Cu<sub>2</sub>FeNi<sub>9</sub> in P4/mmm, -2.4% uniaxial strain along [001] / PBEsol / volume: 10.5 Å³/atom
Fe<sub>4</sub>MnV in F-43m / SCAN (remark: doubtful) / magnetic moment: 1.91 μB/atom
C<sub>2</sub>SiZr in P-4m2 / PBEsol / lowest optical phonon at the zone centre (negative if imaginary): 219.0 cm⁻¹
HgPb<sub>3</sub>Te<sub>4</sub> in P4/mmm, at 4 GPa / r²SCAN / calculated band gap: 0.00 eV
Sr2ZnF6 in I4/mmm / HSE06 / calculated band gap: 6.61 eV
Mg6OsS6O2 in I4/mmm / HSE06 / density: 3.700 g/cm³ / mean distance to the nearest neighbour: 2.374 Å / lattice constant a: 7.041 Å / lattice constant c: 10.14 Å / mean distance from the Os site to its 2 nearest neighbours: 1.990 Å
Au<sub>4</sub>Li<sub>2</sub>Y in I4/mmm / PET-OMAD-S (machine-learned potential) / shear modulus (Hill average): 22.91 GPa / Young's modulus (Hill average): 63.42 GPa / elastic constant C11: 120.8 GPa / elastic constant C12: 82.39 GPa / elastic constant C13: 59.91 GPa / elastic constant C33: 180.6 GPa
Co<sub>2</sub>Si<sub>2</sub>Zr in I4/mmm / HSE06 / volume: 13.1 Å³/atom
N<sub>2</sub>Sr<sub>3</sub> in C2/m / r²SCAN / mean distance from the Sr site to its first shell of neighbours: 2.714 Å
CoIrNiTa in Pmmm / PBEsol+DMFT / largest lasting moment of a d shell in the paramagnet: 0.364 μB / largest instantaneous moment of a d shell: 1.458 μB / mass enhancement of the quasiparticles: 1.507
CoFeNi<sub>10</sub>Pd<sub>4</sub> in C2/m, +0.5% uniaxial strain along [010] / PBEsol / calculated band gap: 0.00 eV
RhSbTe in Pmn2<sub>1</sub> / r²SCAN / reflectance at 589 nm: 51.23 % / refractive index at 589 nm: 4.821 / extinction coefficient at 589 nm: 2.378 / refractive index at 193 nm: 1.492 / extinction coefficient at 193 nm: 1.873
Au<sub>2</sub>Ca<sub>3</sub>Cd<sub>2</sub>Sb<sub>4</sub> in P-3m1 / MACE-MPA-0 (machine-learned potential) / shear modulus (Hill average): 19.28 GPa / Young's modulus (Hill average): 50.50 GPa / elastic constant C11: 88.81 GPa / elastic constant C12: 44.95 GPa / elastic constant C13: 23.13 GPa / elastic constant C33: 56.78 GPa
Ta6O in C2/m / r²SCAN / density: 15.97 g/cm³ / mean distance to the nearest neighbour: 2.280 Å / lattice constant a: 9.411 Å / lattice constant b: 11.28 Å / lattice constant c: 5.116 Å / β of the conventional cell: 122.5 °
beta-Be<sub>3</sub>N<sub>2</sub>, +3% biaxial strain in the (0001) plane, other dimensions held / DD-r²SCANH / calculated band gap: 5.52 eV [experiment: Be3N2 (Ia-3): band gap = 3.8 eV (film, ellipsometry)]
O<sub>8</sub>Pt<sub>3</sub> in R-3 / TM / density of states within about 0.4 eV of the Fermi level: 0.636 states/eV per atom
MoO<sub>12</sub>W<sub>3</sub> in I4mm / PBE0 / calculated band gap: 2.17 eV
Na3BrI2 in Imm2 / HSE06 / electron effective mass: 0.37 m_e
C<sub>3</sub>H<sub>5</sub>N<sub>9</sub> in P-1, at 1.5 GPa / rVV10 (remark: doubtful) / hole mass (harmonic mean over directions): 4.886 m_e
AuC<sub>2</sub>Pd<sub>5</sub> in C2 / r²SCAN+rVV10 / density of states within about 0.2 eV of the Fermi level: 0.309 states/eV per atom
BiFeO<sub>6</sub>SnSr in R3 / B1WC (remark: not the ground state) / calculated band gap: 2.70 eV
CdMg<sub>4</sub>Pd<sub>3</sub> in R-3m / PET-MAD-S 1.6 (machine-learned potential) / shear modulus (Hill average): 28.06 GPa / Young's modulus (Hill average): 75.62 GPa / elastic constant C11: 140.4 GPa / elastic constant C12: 63.00 GPa / elastic constant C13: 45.28 GPa / elastic constant C33: 155.5 GPa
Ba<sub>4</sub>Pt in Pm-3m / HISS / lowest optical phonon at the zone centre (negative if imaginary): 43.90 cm⁻¹
Hf3C2Sb in P63/mmc, +1.5% biaxial strain in the (0001) plane, other dimensions held / r²SCAN / mean distance to the nearest neighbour: 2.414 Å / shortest distance from Hf to its first shell of neighbours: 2.266 Å / longest distance from Hf to its first shell of neighbours: 2.401 Å
Ti6ZnBi2 in P-62m / SevenNet-0 (machine-learned potential) / formation energy: -0.21 eV/atom
Mg<sub>2</sub>Si in Fm-3m / HSE06 / volume: 21.1 Å³/atom [experiment: volume = 21.22 Å³/atom (diffraction)]
AuGaNiSc in P6<sub>3</sub>mc / HSE06 / density of states within about 0.2 eV of the Fermi level: 0.333 states/eV per atom
FeNa<sub>2</sub>S<sub>4</sub>Sn in Fmm2 / LDA / magnetic moment: 0.00 μB/atom
Zr5Au3 in P4/mmm / MACE-MPA-0 (machine-learned potential) / bulk modulus: 123 GPa
GePb<sub>4</sub>S<sub>5</sub> in I4, -0.8% biaxial strain in the (001) plane / HSE06 / onset of strong absorption (10 per μm): 1.863 eV / reflectance at 589 nm: 42.12 % / refractive index at 589 nm: 4.560 / extinction coefficient at 589 nm: 0.775 / refractive index at 193 nm: 1.043 / extinction coefficient at 193 nm: 1.935
Ta7Co6 in R-3m, -0.5% biaxial strain in the (0001) plane / EAM (force field) / volume: 14.5 Å³/atom
Ba4AsS3 in Pm-3m, +3.6% biaxial strain in the (111) plane, other dimensions held / r²SCAN (remark: doubtful) / energy relative to the unstrained cell: 22.91 meV/atom